antiperovskite La3InN (Pm-3m, No. 221) by AM05 → cell volume per atom 26.5 A^3/atom [observed: volume = 26.96 Å³/atom (diffraction)]
ScZr2Au3Al3 (Amm2), on the lattice of ScZr2Cu3Al3 by PBEsol → theoretical band gap 0.00 eV